r²SCAN+D3(BJ) predicts that Na2PtI6 in R-3 (+3% strain along the [11-20] axis, no transverse cell relaxation) has a lowest optical phonon at the zone centre (negative if imaginary) of 32.57 cm⁻¹. r²SCAN+D3(BJ)-ATM gives SrMgS4 in I222 a volume of 21.8 Å³/atom. vdW-DF-cx predicts that K3AgO2 in Ibam has a volume of 20.4 Å³/atom. In the lab, K3AgO2 (P212121) shows a volume of 21.24 Å³/atom (diffraction). DFT-LDA gives YAgSn2S4 in P2/m ([001] axis strained uniaxially by +1%) an energy relative to the unstrained cell of 0.496 meV/atom and a uniaxial stress, positive in tension of 0.741 GPa. AK13 gives BeAg2SnS4 in I-4 a mean electron effective mass of 0.42 m_e. optB88-vdW predicts that D019 lanthanum trialuminide has a volume of 22.5 Å³/atom. DFT (PBEsol) predicts that barium nickelate in P6_3mc has a volume of 13.0 Å³/atom. As measured, BaNiO3 (P63mc) has a volume of 13.20 Å³/atom (diffraction). hybrid DFT (HSE06) gives Ba2SrPbSe4 in P2/m (ε_biax = +2.25% in the (001) plane, all other strains zero) a calculated smallest direct gap of 2.914 eV.